Simulation summary

We ran DFT (PBEsol) on AgAlSiS4 (C2, #5) and found that its average volume per atom is 21 Å^3/atom.
We ran r²SCAN+D3(BJ) on In3GaTe2Se2 (R3m) and found that its average volume per atom is 31 Å^3/atom.
When NbW2S5Se (P3m1, #156) is calculated with rev-vdW-DF2, the average volume per atom is 19 Å^3/atom.
When IrGa (P6_3/mmc, #194) is calculated with PET-MAD-S 1.6 (machine-learned potential), the average volume per atom is 16 Å^3/atom. In the lab, IrGa (Pm-3m) shows a volume of 13.55 Å³/atom (diffraction).
We ran MACE-MPA-0 (machine-learned potential) on In2MnHf2S6 (C2/m, #12) and found that its average volume per atom is 25 Å^3/atom.
We ran rev-vdW-DF2 on tin(IV) fluoride (I-43m, #217) (remark: doubtful: two programs disagree under rev-vdW-DF2) and found that its average volume per atom is 14 Å^3/atom. When SnF4 (I4/mmm) is measured, the volume is 13.01 Å³/atom (diffraction).
When Ca2Cd3Cu2 (C2/m, #12) is calculated with PET-OMat-S (machine-learned potential), the average volume per atom is 22 Å^3/atom.
When GeSi5 (P3m1, #156) (-2.4% uniaxial strain along [11-20]) is calculated with PET-MAD-S 1.6 (machine-learned potential), the average volume per atom is 20 Å^3/atom.
When Ge2H2Cl4 (P2_1/c, #14) is calculated with HSE06+D3, the average volume per atom is 26 Å^3/atom.
When RuIrNi4Si6 (Pmm2, #25) is calculated with DFT (PBEsol), the average volume per atom is 12 Å^3/atom.
We ran BEEF-vdW on MoWCoNi2Si4 (C2) (at 8 GPa) and found that its average volume per atom is 14 Å^3/atom.
We ran DFT (r2SCAN) on 21R-silicon carbide and found that its average volume per atom is 10 Å^3/atom. Experimentally, SiC (P3m1) has a volume of 10.33 Å³/atom (diffraction).